DFT results

Formula; Space group; System; Functional; Remark; Result; measured
rock-salt InN; Fm-3m; (001) surface, 18.6 Å film; DFT (PBEsol); doubtful; density of states within about 0.2 eV of the Fermi level 0.053 states/eV per atom; -
Fe2CoO3; -; (001) slab, ≈13-Å-thick layer; DFT (PBEsol); -; computed band gap 0.00 eV; -
LiOH; P4/nmm; two-dimensional crystal, layer number N = 1; HSE06@PBE; -; electron affinity 0.97 eV; -
TiNbO4; -; (100) slab, approximately 10 Å in thickness, {110}-oriented with respect to the parent tetragonal axes; revPBE+U; -; density of states within about 0.2 eV of the Fermi level 0.310 states/eV per atom; -
Cu(110) surface; -; film thickness 8.7 Å; DFT (PBEsol); doubtful: it includes the strain energy of another functional's geometry; surface energy 1.87 J/m2; Cu (Fm-3m): mean surface energy = 1.67 J/m² (solid-vapour, used for boundary data at 1065 C)
ordered AlTe0.5Se0.5; P3m1; substitutional iodine on the tellurium site (site 1 of 2), site fraction 1/8; DFT (LDA); doubtful: the moment doesn't fit the electron count, so bands are partly filled on this k-mesh; "net spin moment of the cell 0.778 μB; largest spin moment on one atom 0.035 μB"; -
rock-salt InP; Fm-3m; -; DFT (LDA); doubtful; density of states within about 0.4 eV of the Fermi level 0.504 states/eV per atom; -
alpha-Sn; -; -; optB88-vdW; -; volume 37.3 Å³/atom; volume = 34.19 Å³/atom (diffraction)
Cu2GaBi; P-6m2; -; SevenNet-l3i5 (machine-learned potential); -; volume 19.0 Å³/atom; -
ordered SrHf0.5Zr0.5N2; C2/m; -; DFT (PBEsol); doubtful: the gap is so narrow that the bands may be inverted; mean electron mass 0.22 m_e; -
SiSn; Fm-3m; -; DFT (PBEsol); doubtful; density of states within about 0.4 eV of the Fermi level 0.605 states/eV per atom; -
Rh(111) surface; -; film thickness 6.5 Å; MEAM (force field); -; surface energy 2.60 J/m2; -